Simulation summary

At the DFT-PBEsol level, AuCu2Ag (Pmmm) shows a min. optical phonon freq. at Γ (imag. as negative) of 81.67 cm-1.

According to HSE06+D3(BJ), Sc2CF2 (P-3m1) has an elastic tensor component C33 of 59.84 GPa, an elastic tensor component C44 of 76.28 GPa and a ν_H of 0.193.

At the MACE-MPA-0 (machine-learned potential) level, Hg2MgTe4Zn (No. 160) shows a volume of 34.7 Å^3/atom.

At the PET-OMAD-S (machine-learned potential) level, AgAsLi2S4 (No. 121) shows a shear modulus (VRH average) of 12.40 GPa, an E_VRH of 33.72 GPa, an elastic tensor component C11 of 58.66 GPa, an elastic tensor component C12 of 40.22 GPa, an elastic tensor component C13 of 31.79 GPa and an elastic tensor component C33 of 44.11 GPa.

According to DFT-HSE06, LiSe2Y (No. 160) has a calculated direct gap E_g,dir of 3.274 eV and a direction-averaged hole mass m_h (harmonic mean) of 0.473 m_e.

At the DFT-PBEsol level, NbSi (Pm-3m) shows a ΔE_f of -0.27 eV per atom.

According to DFT-HSE06, HfO8TiZr2 (No. 44) has a calculated direct gap E_g,dir of 4.336 eV.

According to DFT-r2SCAN, BeZn3Se2Te2 (Pmm2) has a static dielectric constant ε_0 of 9.8.

According to PBEsol+D3(BJ), rutile GeO2 (P42/mnm) has a calculated band gap of 1.59 eV. In experiments on it, the band gap is 4.68 eV (rutile, 10 K, optical absorption).

At the DFT-r2SCAN level, HfNW (No. 157) shows a volume of 13.5 Å^3/atom.

At the evGW0@r2SCAN level, orthorhombic InO4V ([010], [001] shear strain component = +1.5%) shows a calculated direct gap E_g,dir of 5.969 eV.

At the DFT-PBEsol level, GdMoN3 (No. 63) shows a calculated band gap of 0.70 eV.